DFT results

HfMnAuRh (F-43m), on the lattice of HfMnRuRh; PBEsol+DMFT; computed band gap: 0.00 eV
Sr4SiGeO8 (F222); r2SCAN+D3(BJ)-ATM; mean electronic relative permittivity: 2.984; long-wavelength refractive index (mean over directions): 1.727
Zr6NiGa2 (No. 189); DFT (PBEsol); volume: 19.3 Å³ per atom
RbNaCdF6 (No. 149), +1.5% shear strain between [11-20] and [0001]; HSEsol (remark: doubtful: the cells may differ in a second way, such as a distortion that only some of them made, so their differences needn't come from the stated change); energy relative to the unstrained cell: -17.94 meV/atom; shear stress: 0.035 GPa
L12 Pd3Sn, +0.75% biaxial strain in the (111) plane; SG4; lowest optical phonon at the zone centre (negative if imaginary): 113.6 cm⁻¹
TiFe2Sn (No. 225), on the lattice of TiRu2Sn; r2SCAN meta-GGA (remark: doubtful); lowest optical phonon at the zone centre (negative if imaginary): -25.94 cm⁻¹
RuRh2Zn (Cmmm); r2SCAN meta-GGA; lowest optical phonon at the zone centre (negative if imaginary): 47.68 cm⁻¹
YTi2Ge2 (No. 139); r2SCAN meta-GGA; lowest optical phonon at the zone centre (negative if imaginary): 140.3 cm⁻¹; resistivity from phonons at 300 K (in the basal plane): 30.30 μΩ cm; resistivity from phonons at 300 K (along c): 25.24 μΩ cm; electron-phonon coupling constant λ: 0.319; electrons' mean free path at 300 K: 5.003 nm
copper monotelluride (No. 136); SevenNet-0 (machine-learned potential); volume: 25.5 Å³ per atom [experimental value: CuTe (Pmmn): volume = 21.37 Å³/atom (diffraction)]
BaSrCuAs2 (No. 36); DFT (PBEsol); volume: 27.0 Å³ per atom
Mg2Al2Te4Se (P-3m1); ωB97X; computed smallest direct gap: 6.119 eV
Au2In2S3Se (No. 5); r2SCAN meta-GGA; lowest optical phonon at the zone centre (negative if imaginary): 47.96 cm⁻¹
TaNi2In (No. 225); r2SCAN meta-GGA; density: 11.94 g/cm³; mean distance to the nearest neighbour: 2.652 Å; lattice constant a: 6.125 Å; mean distance from the Ta site to its 8 nearest neighbours: 2.652 Å
MnIrCoSi (No. 216), at 12 GPa; PBEsol+DMFT; largest lasting moment of a d shell in the paramagnet: 3.437 μB; largest instantaneous moment of a d shell: 3.612 μB
TiMo2Ir (No. 216); MACE-MPA-0 (machine-learned potential); formation energy: -0.29 eV per atom
KLiB2O4 (No. 82); SevenNet-0 (machine-learned potential) (remark: doubtful: the cell and its end members may not have kept one structure); energy of mixing from KBO2 and LiBO2 in the I-42d structure: 143.9 meV/atom
Pb3SnSe4 (R-3m), -3% biaxial strain in the (0001) plane; r2SCAN meta-GGA; energy relative to the unstrained cell: 12.88 meV/atom; mean in-plane stress, positive in tension: -2.431 GPa
Sr3Ca3GeO8 (No. 12); vdW-DF; mean electron effective mass: 0.46 electron masses
InAlBP3 (P3m1); r2SCAN meta-GGA; hole mass (harmonic mean over directions): 0.274 m_e
double perovskite strontium aluminum tantalate (No. 225), at 2 GPa; DFT (PBEsol); volume: 11.6 Å³ per atom
Ba2IrZnN (No. 123); DFT (PBEsol); lowest optical phonon at the zone centre (negative if imaginary): 25.84 cm⁻¹
BaCaOTe (No. 186); SevenNet-0 (machine-learned potential); shear modulus (Hill average): 12.79 GPa; Young's modulus (Hill average): 34.54 GPa; elastic constant C11: 50.63 GPa; elastic constant C12: 32.68 GPa; elastic constant C13: 29.65 GPa; elastic constant C33: 62.02 GPa
LaCuTe (P4/nmm); DFT (PBEsol); formation energy: -0.69 eV per atom
Zn3InAlSe6 (R3); DFT (PBEsol); shear modulus (Hill average): 22.73 GPa; Young's modulus (Hill average): 58.02 GPa; elastic constant C11: 72.33 GPa; elastic constant C12: 30.77 GPa; elastic constant C13: 22.03 GPa; elastic constant C33: 95.43 GPa